Computed values

1. Sr$_{3}$Te$_{2}$S (P$\bar{3}$m1): r2SCAN+rVV10 net spin moment 0.00 μB/atom
2. Ca$_{2}$La$_{2}$AlSi$_{3}$ (Imm2): GGA-PBEsol B$_{0}$ 60 GPa
3. Sr3BiN (Pm-3m): r²SCAN B$_{0}$ 48 GPa
4. Fe$_{5}$Ga$_{2}$Si(112) (I4/mmm): r²SCAN work function Φ 4.29 eV
5. Hf$_{7}$Ge$_{16}$SiO$_{48}$ (P2): HSE mean atomic volume 13.7 Å³/atom
6. Gd(C$_{2}$H$_{3}$O$_{2}$)$_{2}$(HCO$_{2}$)·2H$_{2}$O (P2$_{1}$/m): r2SCAN+rVV10 (remark: the magnetic order is undecided) site magnetic moment (max.) 6.88 Bohr magnetons, J$_{s}$ 0.35 T, lowest energy among non-FM spin configurations, referenced to FM 0.0 meV per magnetic atom
7. Ca$_{8}$Ga$_{12}$O$_{25}$(O$_{2}$) (Amm2), (131) surface plane: r²SCAN surface energy σ 1.15 J/m²
8. FeCo$_{2}$Ge$_{2}$As$_{4}$(100) (P2$_{1}$/c), nonmagnetic calculation: r²SCAN surface energy σ 1.08 J/m²
9. BaHfSeS$_{2}$ (Pnma): r²SCAN formation energy from the elements -2.07 eV atom⁻¹
10. SrSi4O9 (C2): a search for surface states (r2SCAN) calculated energy range of the band gap covered by surface states 0.26 eV, calculated extension of filled surface states into the gap from the valence band edge 0.19 eV, calculated in-gap extent of unoccupied surface states below the bulk CBM 0.07 eV
11. La$_{6}$WO$_{12}$ (R$\bar{3}$): r²SCAN mean atomic volume 16.0 Å³/atom
12. SrAl$_{2}$Si$_{2}$C$_{4}$ (P4/m): r2SCANh calculated lowest direct bandgap 1.76 eV, calculated energy gap including spin-orbit interaction 1.72 eV, crystallographic density D$_{x}$ 3.79 g/cm^3, formation energy with respect to competing phases 44 meV per atom
13. α-PbBiVO$_{5}$: r²SCAN B$_{0}$ 48 GPa
14. NiIrSb$_{2}$ (Pnnm): r²SCAN formation energy from the elements -0.29 eV atom⁻¹
15. CaFeTiSb$_{2}$(PO$_{4}$)$_{6}$ (R3): r2SCAN+U mean atomic volume 12.8 Å³/atom
16. AgScW$_{2}$O$_{8}$ (C2/c): r²SCAN net spin moment 0.00 μB/atom
17. MgMo$_{2}$Si$_{2}$ (P4/mbm): r²SCAN calculated E$_{gap}$ 0.00 eV
18. Ti$_{3}$Fe$_{9}$Al$_{4}$(100) (P4/mmm): r²SCAN surface energy σ 2.10 J/m²
19. Ti$_{4}$Os$_{7}$IrSi$_{4}$ (P$\bar{4}$3m): r²SCAN calculated E$_{gap}$ 0.00 eV
20. K27Li5Si32 (R3): HSE mean atomic volume 30.6 Å³/atom
21. TlPd$_{2}$GaSe$_{4}$ (P4/nmm): HSE calculated lowest direct bandgap 0.86 eV, calculated energy gap including spin-orbit interaction 0.63 eV, crystallographic density D$_{x}$ 7.03 g/cm^3, formation energy with respect to competing phases 51 meV per atom
22. Cd4BeS5 (I-4): r²SCAN formation energy from the elements -0.87 eV atom⁻¹
23. CaSc$_{3}$Rh$_{8}$Ga$_{4}$ (Pm$\bar{3}$m): r²SCAN net spin moment 0.00 μB/atom
24. alpha-magnesium antimonide: r2SCANh mean atomic volume 26.1 Å³/atom [measured: volume 26.18 Å³/atom (diffraction)]